DFT results

Crystal & Symmetry & Case & Functional & Result & lab value \\
\hline
A15 V3Ge & Pm-3n, no. 223 & ε_biax = -4.5% in the (001) plane & PET-OMat-S (machine-learned potential) & mean atomic volume 12.9 Å^3/atom & unstrained V3Ge (Pm-3n): volume 13.61 Å³/atom (diffraction) \\
SrCd2As2 & P-3m1, no. 164 & ε_biax = -1.2% in the (0001) plane & HSE06@PBE & calculated band gap 0.95 eV & - \\